- Si5C3 (#215), under biaxial strain of +3% in the (001) plane: GGA-PBE lowest zone-center optical phonon frequency (negative if imaginary) 246.5 cm-1
- TiNbGeSi3 (#5), uniaxially strained by -0.5% along [100]: r²SCAN electronic DOS g(E_F) 0.247 states/eV per atom
- TiSn3S7Se (#156), uniaxially strained by -0.8% along [1-100]: PBE+D3(BJ) strain energy 0.411 meV atom⁻¹, uniaxial tensile stress (negative in compression) -0.858 GPa
- Al2TeSe (#187), +3% shear, axes [11-20] and [0001]: HSE (remark: doubtful: it includes the strain energy of another functional's geometry) strain energy 0.675 meV atom⁻¹
- huntite-type LaFe3B4O12: HSE (remark: not the ground state) magnetization M 0.75 μB per atom
- Cs2NiF6 (#225): CHGNet 0.3.0 (machine-learned potential) arithmetic mean of the Voigt and Reuss shear moduli 3.35 GPa, E_Hill 9.40 GPa, C11 18.51 GPa, C12 14.82 GPa, C44 5.00 GPa, isotropic Poisson ratio (VRH) 0.402
- Ba2ZrTiO6 (#225), uniaxially strained by +3% along [001]: HSE computed energy gap 3.83 eV [lab value: unstrained Ba2ZrTiO6 (alloy, Pm-3m): band gap 3.3 eV (diffuse reflectance)]
- TaNbCN (#156), under biaxial strain of -1.2% in the (11-20) plane: PET-OMat-S (machine-learned potential) average volume per atom 13.8 A^3/atom
- Pt6TiSi2 (P-6): GGA-PBEsol computed energy gap 0.00 eV
- Tl2FeGeTe4 (#121): GGA-PBEsol magnetization M 0.00 μB per atom
- LaLuF6 (#10), in the YLuF6 lattice: HSE computed energy gap 8.83 eV
- PtTe2 (P-3m1), at 3 GPa: r²SCAN+rVV10 average volume per atom 23.8 A^3/atom [lab value: PtTe2 (P-3m1) at ambient pressure: volume 24.43 Å³/atom (diffraction)]
- PdNi3Ge2Si2 (#6), 3 GPa: LDA average volume per atom 12.7 A^3/atom
- Janus SnSSe, under biaxial strain of -1.5% in the (0001) plane: MS2 computed E_g^dir 1.719 eV
- BaSrZr2O6 (#225): LDA hole effective mass (harmonic mean over directions) 1.210 mₑ
- Ba2Fe4S3Se3 (Amm2): SevenNet-l3i5 (machine-learned potential) (remark: without LO-TO splitting) top zone-centre optical mode 384 cm-1
- LuScNi4O8 (#12): PET-OMat-S (machine-learned potential) (remark: without LO-TO splitting) top zone-centre optical mode 623 cm-1
- InI (#63), uniaxially strained by -0.8% along [010]: r²SCAN lattice parameter a 4.891 Å, length of lattice vector b 12.78 Å, lattice parameter c 4.820 Å, density 5.328 g/cm3, average nearest-neighbor distance 3.211 Å, d_min(I–first shell) 3.211 Å [lab value: InI (Cmcm): a = 4.75, b = 12.76, c = 4.91 Å (diffraction, on the paper's own axes); unstrained InI (Cmcm): density 5310 kg/m³, or 5.31 g/cm³]
- CdZnSSe (P3m1): GGA-PBE average volume per atom 24.8 A^3/atom
- anatase TiO2 (#141), under biaxial strain of +1.2% in the (001) plane: GW (G0W0 from PBEsol) computed E_g^dir 3.871 eV [lab value: unstrained TiO2 (anatase, I41/amd): smallest direct gap 3.5 eV]
- CsMn2P2 (#139): LDA (remark: doubtful: the run may have ended in a false, metastable or unconverged electronic or spin state) density of electronic states g(E) within roughly 0.2 eV on either side of the Fermi level 0.806 states/eV per atom, spin polarization around the Fermi energy -63.65 %, largest on-site spin moment 1.576 μB [lab value: ordered moment 2.94 μB (for Mn, 3.5 K, neutron powder diffraction)]
- ScAlN2 (#123): AM05 ΔE_f -1.64 eV/atom
- Ca2HgSb (#225): PET-OMat-S (machine-learned potential) C11 28.89 GPa, C12 38.04 GPa, C44 16.38 GPa
- Li8GeO6 (P63cm), -0.5% uniaxial strain along [1-100]: PET-OMat-S (machine-learned potential) strain energy 0.089 meV atom⁻¹, uniaxial tensile stress (negative in compression) -0.602 GPa
- CuZn5O6 (#156): GGA-PBEsol (remark: doubtful) density of electronic states g(E) within roughly 0.4 eV on either side of the Fermi level 0.242 states/eV per atom, spin polarization around the Fermi energy -24.28 %
- 2H-CuAlO2: HSE computed energy gap 3.52 eV
- HfTiCu2Ge2 (#65): GGA-PBEsol density 9.233 g/cm3, average nearest-neighbor distance 2.552 Å, lattice parameter a 5.208 Å, length of lattice vector b 13.22 Å, lattice parameter c 5.211 Å
- CaAgCoAs2 (#119), under biaxial strain of -0.5% in the (001) plane: optB88-vdW density of electronic states g(E) within roughly 0.4 eV on either side of the Fermi level 0.730 states/eV per atom, largest on-site spin moment 1.179 μB
- Sr3HfTiO7 (#107), under biaxial strain of +1.2% in the (001) plane: PBE0 computed E_g^dir 4.369 eV
- Pb3Si4C3Ge4 (R3m): rVV10 ΔE_f 0.49 eV/atom
- W3Ni (#221): GGA-PBE density 17.02 g/cm3, average nearest-neighbor distance 2.761 Å, lattice parameter a 3.905 Å, ⟨d_NN⟩ (W site, 12-fold coordination) 2.761 Å
- TiSiC2 (#115): r²SCAN+rVV10 hole effective mass (harmonic mean over directions) 1.224 mₑ, arithmetic mean of the Voigt and Reuss shear moduli 69.98 GPa, E_Hill 187.5 GPa, C11 378.6 GPa, C12 64.46 GPa